## CsRb<sub>2</sub>InBr<sub>3</sub>Cl (No. 6), -1.6% isotropic strain within the (001) plane
DFT (r2SCAN) results
remark: without LO-TO splitting
highest optical phonon frequency at Γ: 139 cm⁻¹

## KAgSe (No. 129)
DFT (r2SCAN) results
remark: without LO-TO splitting
highest optical phonon frequency at Γ: 145 cm⁻¹

## KLi<sub>2</sub>BiS<sub>4</sub> (No. 121)
SevenNet-0 (machine-learned potential) results
remark: without LO-TO splitting
highest optical phonon frequency at Γ: 283 cm⁻¹

## S (Cmme), at 2 GPa
r2SCAN+D3(BJ) results
remark: without LO-TO splitting
highest optical phonon frequency at Γ: 756 cm⁻¹
experiment: S (orthorhombic (rhombic), Fddd) at ambient pressure: highest zone-centre phonon 477 cm⁻¹ (100 K, Raman-active Ag internal mode, Raman scattering)

## ordered CdS<sub>0.6</sub>Se<sub>0.4</sub> (No. 119), uniaxial [001] strain of -2%
hybrid DFT (HSE06) results
remark: without LO-TO splitting
highest optical phonon frequency at Γ: 280 cm⁻¹

## BeZn<sub>2</sub>Te<sub>3</sub> (No. 44)
BLYP+U results
remark: without LO-TO splitting
highest optical phonon frequency at Γ: 399 cm⁻¹

## ordered Sr<sub>0.5</sub>Ca<sub>0.5</sub>Mg<sub>2</sub>ZnSn (No. 38)
DFT (r2SCAN) results
remark: without LO-TO splitting
highest optical phonon frequency at Γ: 266 cm⁻¹

## Au3Li (P4/mmm)
BEEF-vdW results
remark: without LO-TO splitting
highest optical phonon frequency at Γ: 413 cm⁻¹

## Ti3Cu (P4/mmm)
hybrid DFT (HSE06) results
remark: without LO-TO splitting
highest optical phonon frequency at Γ: 267 cm⁻¹

## Y3Au2Ga (P4/mmm)
DFT (PBEsol) results
remark: without LO-TO splitting
highest optical phonon frequency at Γ: 166 cm⁻¹

## ordered Cd<sub>0.5</sub>Mg<sub>0.5</sub>S<sub>0.75</sub>Se<sub>0.25</sub> (No. 160)
PET-OMat-S+D3(BJ) (machine-learned potential) results
remark: without LO-TO splitting
highest optical phonon frequency at Γ: 378 cm⁻¹

## V8Rh (I4/mmm)
DFT (r2SCAN) results
remark: without LO-TO splitting
highest optical phonon frequency at Γ: 330 cm⁻¹

## KAgC2 (P4/mmm), -2.25% biaxial strain in the (110) plane, other dimensions held
DFT (LDA) results
remark: without LO-TO splitting
highest optical phonon frequency at Γ: 2088 cm⁻¹
experiment: unstrained KAgC2 (P4/mmm): highest zone-centre phonon 1963 cm⁻¹ (Raman)

## Pd<sub>2</sub>CuSn<sub>4</sub> (No. 166), at a pressure of 2 GPa
DFT (r2SCAN) results
remark: without LO-TO splitting
highest optical phonon frequency at Γ: 224 cm⁻¹

## ε-indium monoselenide
r2SCAN+D3(BJ) results
remark: without LO-TO splitting
highest optical phonon frequency at Γ: 229 cm⁻¹
experiment: highest zone-centre phonon 226 cm⁻¹ (Raman scattering)

## Na<sub>2</sub>HgSiS<sub>4</sub> (No. 121)
AM05 results
remark: without LO-TO splitting
highest optical phonon frequency at Γ: 531 cm⁻¹

## ordered Ga<sub>0.8</sub>Al<sub>0.2</sub>Sb (No. 44)
PET-OMAD-S (machine-learned potential) results
remark: without LO-TO splitting
highest optical phonon frequency at Γ: 314 cm⁻¹

## Na<sub>3</sub>VH<sub>6</sub> (No. 148), at the lattice parameters of Na<sub>3</sub>CrH<sub>6</sub>
DFT (r2SCAN) results
remark: doubtful: the run may have ended in a false, metastable or unconverged electronic or spin state; without LO-TO splitting
highest optical phonon frequency at Γ: 1708 cm⁻¹

## ZrCuAl<sub>2</sub> (No. 123)
hybrid DFT (HSE06) results
remark: without LO-TO splitting
highest optical phonon frequency at Γ: 345 cm⁻¹

## AgInSn2 (P4/mmm), +2.25% shear strain between [100] and [001]
AM05 results
remark: without LO-TO splitting
highest optical phonon frequency at Γ: 120 cm⁻¹

## V<sub>5</sub>Cu (No. 65)
PET-MAD-S 1.6 (machine-learned potential) results
remark: without LO-TO splitting
highest optical phonon frequency at Γ: 277 cm⁻¹

## 9R-barium ruthenate (No. 166), [1-100], [11-20] shear strain component = +5.4%
DFT (r2SCAN) results
remark: without LO-TO splitting
highest optical phonon frequency at Γ: 677 cm⁻¹
experiment: unstrained BaRuO3 (9-layer polytype, R-3m): highest zone-centre phonon 625 cm⁻¹ (single crystal, 300 K, Raman scattering)

## ordered Mg<sub>0.5</sub>Cd<sub>0.5</sub>Se<sub>0.5</sub>S<sub>0.5</sub> (No. 25), -1.5% isotropic strain within the (001) plane
DFT (r2SCAN) results
remark: without LO-TO splitting
highest optical phonon frequency at Γ: 279 cm⁻¹

## Mg2Pd2Al (Immm)
PET-OMAD-S (machine-learned potential) results
remark: without LO-TO splitting
highest optical phonon frequency at Γ: 373 cm⁻¹

## γ-GaSe (R3m), -2% uniaxial strain along [1-100]
SevenNet-l3i5+D3(BJ) (machine-learned potential) results
remark: without LO-TO splitting
highest optical phonon frequency at Γ: 288 cm⁻¹
experiment: unstrained GaSe (γ, R3m): highest zone-centre phonon 307.4 cm⁻¹ (single crystal, 298 K, A1 mode, Raman scattering)

## ordered IrSbSe<sub>0.75</sub>S<sub>0.25</sub> (No. 146), at the lattice parameters of Ir<sub>4</sub>Bi<sub>4</sub>Se<sub>3</sub>S
hybrid DFT (HSE06) results
remark: without LO-TO splitting
highest optical phonon frequency at Γ: 319 cm⁻¹

## CaCuF6 (R-3), +1.6% biaxial strain in the (0001) plane
SevenNet-l3i5 (machine-learned potential) results
remark: without LO-TO splitting
highest optical phonon frequency at Γ: 478 cm⁻¹

## Na<sub>3</sub>Ag<sub>3</sub>Sb<sub>2</sub> (No. 166), uniaxial [0001] strain of +2%, laterally clamped
hybrid DFT (HSE06) results
remark: without LO-TO splitting
highest optical phonon frequency at Γ: 211 cm⁻¹

## BeAl2SiN4 (I-42m)
DFT (PBEsol) results
remark: without LO-TO splitting
highest optical phonon frequency at Γ: 802 cm⁻¹

## infinite-layer SrCuO2 (P4/mmm)
DFT (PBEsol) results
remark: without LO-TO splitting
highest optical phonon frequency at Γ: 519 cm⁻¹
experiment: SrCuO2 (Cmcm): highest zone-centre phonon 580 cm⁻¹ (single crystal, polarized far-infrared reflectivity fit)

## CdZn3S3Se (R3m)
DFT (r2SCAN) results
remark: without LO-TO splitting
highest optical phonon frequency at Γ: 310 cm⁻¹

## HfSSe (No. 156)
PET-OMAD-S+D3(BJ) (machine-learned potential) results
remark: without LO-TO splitting
highest optical phonon frequency at Γ: 323 cm⁻¹